DFT results

Formula	Space group	System	Functional	Remark	Atomic volume [Å³ per atom]	experiment
2H-CuAlO2	P63/mmc	-1.2% biaxial strain in the (0001) plane	PBE	-	10	unstrained CuAlO2 (P63/mmc): volume = 9.99 Å³/atom (diffraction)
RhNiAl2	P4/mmm, no. 123	-	r²SCAN	-	13	-
Zr2Ag	I4/mmm, no. 139	-	r²SCAN	-	21	volume = 21.08 Å³/atom (diffraction)
BaCaNb2O6	P4/mmm, no. 123	-	r2SCAN+D3(BJ)-ATM	-	13	-
Hf3Ti3C4	P3m1, no. 156	pressurized to 12 GPa	PBEsol	-	13	-
LuHf2Zr	Pmm2, no. 25	-	LDA	-	22	-
MgZn5S6	Cm	at 2 GPa	PBE	-	20	-
GaInO3	R3m, no. 160	-	RPBE	doubtful: it relaxed to a cell whose proportions differ from the given one's by over 8%	14	GaInO3 (P63/mmc): volume = 11.42 Å³/atom (diffraction)
GeSi3O8	P3m1	-	PBE	-	18	-
SiO2	C2/c	-	BKS (force field)	doubtful: it relaxed to a cell whose proportions differ from the given one's by over 8%	13	volume = 17.22 Å³/atom (diffraction)
Sr2NiTeO6	I4/m	-	PBEsol	not the ground state	12	Sr2NiTeO6 (C2/m): volume = 12.34 Å³/atom (diffraction)
NiIn2TiO6	P-6m2, no. 187	-	PET-OMat-S (machine-learned potential)	-	12	-
β-InSe	P63/mmc	-	LDA	-	28	-
rhombohedral Sb	-	pressurized to 3 GPa	PBE	-	30	Sb (R-3m) at ambient pressure: volume = 30.20 Å³/atom (diffraction)
InGaSb2	P3m1, no. 156	+1% (0001) biaxial strain	PET-OMat-S+D3(BJ) (machine-learned potential)	-	32	-
C	P43212, no. 96	-	Tersoff (force field)	-	6	C (Fd-3m): volume = 5.67 Å³/atom (303 K, diffraction)
Cd4ZnTe5	Imm2, no. 44	-3% (001) biaxial strain	PBE	-	34	-
Cs6Co2O5	P42/mnm, no. 136	-	PBE+U	-	26	-
In2NP	R3m	-	PET-OMAD-S (machine-learned potential)	-	20	-
LaNi2Zn	P63/mmc	+1.5% biaxial strain in the (10-10) plane	MACE-MPA-0 (machine-learned potential)	-	17	-
In2Ga3AlP6	P3m1	-	PBE+D3(BJ)	-	22	-
HfTa2Ge6	C222, no. 21	-2% (100) biaxial strain	PET-MAD-S 1.6 (machine-learned potential)	-	16	-
ScAlO3	Imma, no. 74	-	MACE-MPA-0 (machine-learned potential)	-	10	ScAlO3 (Pnma): volume = 9.30 Å³/atom (293 K, diffraction)
Ga4BAs5	R3m	-	PBE	-	22	-